Computed values

TaSbO5 (space group Pm), +3.6% uniaxial strain along [010], other dimensions held by HSE06@PBE => calculated bandgap 2.2 eV
trigonal ordered MoS0.25Se1.75 (space group P3m1), (0001)-plane biaxial strain: -2% by r2SCAN+D3(BJ) => unit-cell parameter a 3.219 Å, lattice parameter c 26.07 Å, theoretical density 6.877 g/cc, average nearest-neighbor distance 2.493 Å, shortest Se nearest-neighbour distance 2.510 Å, maximum first-shell Se–neighbour separation r_max 2.517 Å
trigonal Nb2WMoS8 (space group P3m1), (0001)-plane biaxial strain: +3% by r2SCAN+D3(BJ) => unit-cell parameter a 3.346 Å, lattice parameter c 24.25 Å, theoretical density 5.100 g/cc, average nearest-neighbor distance 2.460 Å, shortest Mo nearest-neighbour distance 2.445 Å, maximum first-shell Mo–neighbour separation r_max 2.447 Å
Co2P (space group Pnma), -0.75% uniaxial strain along [001] by DFT (PBEsol) => ΔE vs. the undeformed cell 0.565 meV per atom, σ_uniaxial (tensile > 0) -2.196 GPa
shandite Co3Sn2S2, biaxially strained by +4.5% in the (10-10) plane, cell otherwise fixed by DFT (PBE) => calculated bandgap 0.0 eV; vs lab value: unstrained Co3Sn2S2 (R-3m): band gap = 0 eV (metallic, no gap)
tetragonal ordered Cd0.5Hg0.5Se (space group P-4m2), (001)-plane biaxial strain: +1% by r2SCAN meta-GGA (remark: doubtful: differences from other cells or methods may come from unequal k-meshes, smearings or other settings; without LO-TO splitting) => highest optical phonon frequency at Γ 178 cm^-1
GaVS2Se2 (space group P2/m) by DFT-LDA => calculated bandgap 0.0 eV
rhombohedral Bi2RuFeO6 (space group R3) by DFT-LDA => magnetization M 0.4 μB/atom
trigonal KInBr2 (space group P-3m1) by DFT (PBE) => C33 27.13 GPa, C44 8.26 GPa
rhombohedral Ti2Pd2AlP (space group R3m) by r2SCANh => calculated bandgap 1.1 eV
Cu3GeSe4, isolated sheet by DFT (PBE) => density of states within about 0.2 eV of the Fermi energy 0.295 states/eV per atom
alpha-SnO (space group P4/nmm) by vdW-DF-C09 => calculated bandgap 0.0 eV; vs lab value: band gap = 0.7 eV (indirect, approximate)
CoZnO2 (space group Cm), -2.25% biaxial strain in the (001) plane by rigid-ion Morse (force field) => ΔE vs. the undeformed cell 9.187 meV per atom, mean in-plane stress (negative in compression) -5.659 GPa
rhombohedral MnZnO3 (space group R32), (0001)-plane biaxial strain: +1.5% by r2SCAN meta-GGA => calculated bandgap 1.9 eV
hexagonal ZnS (space group P63/mmc) by PET-OMat-S (machine-learned potential) => ΔE (vs. P63mc phase) 343.5 meV per atom
HfGeTiSiO8 (space group I-4m2), at 20 GPa by DFT (PBE) => calculated min. direct gap 1.931 eV